DFT results

According to r²SCAN, As3Ga5PSb (space group R3m, rhombohedral) (ε = +2.25% along [11-20], all other strain components zero) has a lowest optical phonon at the zone centre (negative if imaginary) of 41.36 cm⁻¹. According to PET-OMat-S (machine-learned potential), AlNiRuZr (space group F-43m, cubic) has a formation energy of -0.6 eV per atom. At the HSE06 level, Ca2MgVO4 (space group Cmmm) (remark: not the ground state) shows a calculated band gap of 2.7 eV. According to HSE06, InO12Sc6Y (space group R-3, rhombohedral) has a volume of 12 Å³ per atom. At the HSE06+D3(BJ) level, GaIn3S2Se2 (space group R3m, rhombohedral) (ε = +3% along [11-20], all other strain components zero) shows a calculated smallest direct gap of 1.234 eV, an energy relative to the unstrained cell of 5.998 meV/atom and a uniaxial stress, positive in tension of 2.439 GPa. According to PET-MAD-S 1.6 (machine-learned potential), CaMgSe2 (space group R3m, rhombohedral) has a shear modulus (Hill average) of 34.35 GPa, a Young's modulus (Hill average) of 85.13 GPa, an elastic constant C11 of 102.5 GPa, an elastic constant C12 of 34.49 GPa, an elastic constant C13 of 20.32 GPa and an elastic constant C33 of 135.6 GPa. According to PET-OMat-S (machine-learned potential), H6Na2Sn (space group Fm-3m, cubic) (remark: without LO-TO splitting) has a highest zone-center phonon frequency of 1637 cm⁻¹. At the r²SCAN level, NbSi8VW2 (space group P4/mmm, tetragonal) shows a formation energy of -0.4 eV per atom. According to WC, PV (space group P-6m2, hexagonal) (remark: doubtful: the average over energy may be far from the value at the Fermi level itself, and can even change the other way) has a density of states within about 0.4 eV of the Fermi level of 0.503 states/eV per atom. At the WC level, AgCuSn2 (space group P4/mmm) (remark: without LO-TO splitting) shows a highest zone-center phonon frequency of 135 cm⁻¹. At the PET-OMat-S (machine-learned potential) level, Zr8Fe3Ni (space group P422) (remark: without LO-TO splitting) shows a highest zone-center phonon frequency of 244 cm⁻¹. At the GGA-PBEsol level, Cu3InS2 (space group C2/m, monoclinic) shows a lowest optical phonon at the zone centre (negative if imaginary) of 13.64 cm⁻¹. According to MACE-MPA-0 (machine-learned potential), HfNbSi2C4 (space group P3m1) (-0.75% biaxial strain in the (0001) plane) has an energy relative to the unstrained cell of 1.278 meV/atom and a mean in-plane stress, positive in tension of -2.116 GPa. According to PET-OMat-S (machine-learned potential), AgInLaPd (space group R3m, rhombohedral) has a formation energy of -0.6 eV per atom. According to r²SCAN, Ag2BaHfS3Se (space group P1, triclinic) has a formation energy of -1.3 eV per atom. At the HSE06 level, Cd3ClI2P (space group Pm, monoclinic) shows a calculated smallest direct gap of 2.111 eV. At the LDA level, La3As2Se (space group C2/m) shows a calculated band gap of 0.0 eV. According to rMGGAC, Cs3HIRbTe (space group I4mm, tetragonal) (remark: doubtful) has a hole mass (harmonic mean over directions) of 2.440 m_e. At the rVV10 level, Sc4Ga2N (space group I4/mmm) (on the lattice of Y4Ga2N) shows a density of states within about 0.2 eV of the Fermi level of 0.678 states/eV per atom. At the GGA-PBEsol level, TaZnAl2 (space group I-4m2) (remark: without LO-TO splitting) shows a highest zone-center phonon frequency of 367 cm⁻¹. According to r²SCAN, Zn8AgAu (space group P2/m) (on the lattice of Ni8AgAu) has a lowest optical phonon at the zone centre (negative if imaginary) of 61.70 cm⁻¹. According to LDA, ordered Zr2In0.5Al0.5 (space group P-6m2, hexagonal) has a density of states within about 0.2 eV of the Fermi level of 0.978 states/eV per atom. At the GGA-PBEsol level, BeGaAlTe4 (space group I-4) (+0.8% biaxial strain in the (001) plane) shows a lowest optical phonon at the zone centre (negative if imaginary) of 66.50 cm⁻¹. According to GGA-PBEsol, Al2Ca3Te6 (space group R3, rhombohedral) (-3% (0001) biaxial strain) has a lattice constant a of 8.330 Å, a lattice constant c of 19.24 Å, a density of 4.049 g/cm³, a mean distance to the nearest neighbour of 2.716 Å, a shortest distance from Al to its first shell of neighbours of 2.571 Å and a longest distance from Al to its first shell of neighbours of 2.675 Å. According to LDA, Mo2SSeTe2 (space group P3m1, trigonal) has a volume of 21 Å³ per atom. According to GGA-PBEsol, Hf3ZrO8 (space group P1) has a mean electron effective mass of 1.84 electron masses. According to GAM, MgSe3TeZn3 (space group Amm2, orthorhombic) (-3% (001) biaxial strain) has a calculated smallest direct gap of 1.074 eV. At the HSE06 level, 2H-GaP (-2.25% biaxial strain in (11-20), no Poisson relaxation) shows a calculated smallest direct gap of 2.132 eV. Experimentally, GaP (wurtzite, P63mc) has a band gap of 2.13 eV (nanostructure, 4 K). At the GGA-PBEsol level, Ca3Fe2CuO6 (space group C2/m) shows a density of states within about 0.4 eV of the Fermi level of 0.399 states/eV per atom, a spin polarisation near the Fermi level of -57.48 %, a shear modulus (Hill average) of 60.48 GPa, a Young's modulus (Hill average) of 154.7 GPa, a highest zone-centre vibration of the computed cell of 595.8 cm⁻¹ and a largest spin moment on one atom of 2.455 μB. According to SCAN, BaBi2Mn2 (space group P-3m1, trigonal) (remark: not the ground state) has a density of states within about 0.2 eV of the Fermi level of 0.175 states/eV per atom, a spin polarisation near the Fermi level of -44.76 % and a largest spin moment on one atom of 4.441 μB. As measured, BaBi2Mn2 (ThCr2Si2-type, I4/mmm) has an ordered moment of 3.83 μB (single crystal, for Mn, 4 K, single-crystal neutron diffraction). According to GGA-PBEsol, AsGe5Ta3 (space group C2, monoclinic) has a longitudinal speed of sound in a polycrystal of 5.232 km/s, a transverse speed of sound in a polycrystal of 3.134 km/s and an elastic Debye temperature of 410.6 K. According to r²SCAN, ScLiGaAl (space group Pmmm) has a formation energy of -0.4 eV per atom.